Task: estimate the PBE0@PBE result for SnMgSe₂ (space group P4/nmm, no. 129).
Answer: theoretical smallest direct gap 1.840 eV

Q: What does rSCAN give for ordered Cd₀.₅Zn₀.₅F₂ (space group Cmmm, no. 65) (-3% uniaxial deformation along [100], cell otherwise fixed)?
A: The theoretical band gap is 3.8 eV.

Q: What does PBE give for GaNiPdCu (space group F-43m, no. 216)?
A: The formation energy is -0.3 eV/atom.

Q: What does PBE give for Sn₄Fe₃Ru (space group R3, no. 146)?
A: The density of states within about 0.2 eV of the Fermi level is 0.923 states/eV per atom, the spin polarisation near the Fermi level is -62.67 % and the largest spin moment on one atom is 1.957 μB.

Task: estimate the PET-OMat-S (machine-learned potential) result for InGaPBi (space group R3m, no. 160).
Answer: volume 30 Å³/atom

Task: estimate the PBE result for a freestanding sheet of NbSSe (-0.75% in-plane biaxial strain).
Answer: lowest optical phonon at the zone centre (negative if imaginary) 155.8 cm⁻¹

Task: estimate the MS2 result for MoTiN₂ (space group P-6m2, no. 187).
Answer: density of states within about 0.2 eV of the Fermi level 0.296 states/eV per atom and mean Fermi velocity 2.205 10⁵ m/s

Q: What does GFN1-xTB (tight binding) give for hcp Ru (space group P6₃/mmc, no. 194) (biaxially strained by +2% in the (0001) plane) (remark: without LO-TO splitting)?
A: The highest zone-center phonon frequency is 201 cm-1.

Q: What does RPBE give for ordered Ga₀.₅Al₀.₅N (space group P3m1, no. 156) (biaxially strained by +1.5% in the (10-10) plane)?
A: The volume is 12 Å³/atom.

Task: estimate the LDA result for Ge₂Ga₂Se₅ (space group P-3m1, no. 164).
Answer: formation energy -0.4 eV/atom

Task: estimate the PBEsol result for ordered In₀.₇₅Ga₀.₂₅Te (space group Cmmm, no. 65).
Answer: elastic Debye temperature 182.1 K

Q: What does PBEsol give for V2Mo2Ge3Si5 (space group Amm2)?
A: The volume is 14 Å³/atom.

Q: What does MACE-MPA-0 (machine-learned potential) give for ordered PbS₀.₅Se₀.₅ (space group R-3m, no. 166) (P = 2 GPa)?
A: The volume is 28 Å³/atom.

Q: What does PBEsol give for Sn₄Cu (space group Ccce, no. 68) (uniaxial [010] strain of -1%)?
A: The longest distance from Sn to its first shell of neighbours is 3.293 Å.

Task: estimate the r²SCAN result for a freestanding sheet of ZrSSe (remark: doubtful).
Answer: electron affinity 5.1 eV

Q: What does PBE give for Sn₂CSi (space group P3m1, no. 156) (uniaxial [0001] strain of +2.4%)?
A: The volume is 22 Å³/atom.

Q: What does PBE give for Li2AuSn (space group F-43m) (at 5 GPa)?
A: The lowest optical phonon at the zone centre (negative if imaginary) is 128.7 cm⁻¹.

Q: What does SevenNet-0 (machine-learned potential) give for Ga2PSb (space group P-4m2)?
A: The elastic constant C44 is 21.47 GPa, the Poisson's ratio (Hill average) is 0.338, the Vickers hardness (empirical estimate) is 2.954 GPa, the longitudinal speed of sound in a polycrystal is 4.035 km/s, the transverse speed of sound in a polycrystal is 1.998 km/s and the elastic Debye temperature is 229.1 K.

Q: What does LDA give for Sn (space group P6₃/mmc, no. 194)?
A: The volume is 34 Å³/atom.
In experiments on Sn (I41/amd), the volume is 27.06 Å³/atom (298 K, diffraction).

Q: What does AM05 give for Cs2CuSbF6 (space group P4/mmm)?
A: The theoretical band gap is 0.0 eV.

Q: What does LDA give for MnTiSr₂O₆ (space group Fm-3m, no. 225) (biaxially strained by -1.2% in the (001) plane) (remark: doubtful: the cell may not be fully relaxed)?
A: The mean distance to the nearest neighbour is 2.020 Å, the shortest distance from Ti to its first shell of neighbours is 1.906 Å, the longest distance from Ti to its first shell of neighbours is 1.948 Å and the strain normal to the (001) plane is 0.807 %.

Task: estimate the LDA result for B3 ZnO.
Answer: bulk modulus 163 GPa
Experiment gives ZnO (wurtzite, P63mc) a bulk modulus of 139 GPa.

Q: What does PBEsol give for Ta₆CN₂ (space group C2/m, no. 12) (biaxially strained by -2.4% in the (001) plane)?
A: The volume is 13 Å³/atom.

Q: What does PET-OMat-S (machine-learned potential) give for RuB₂ (space group Fddd, no. 70)?
A: The bulk modulus is 291 GPa.
Experiment gives RuB2 (Pmmn) a bulk modulus of 281 GPa (X-ray diffraction under pressure).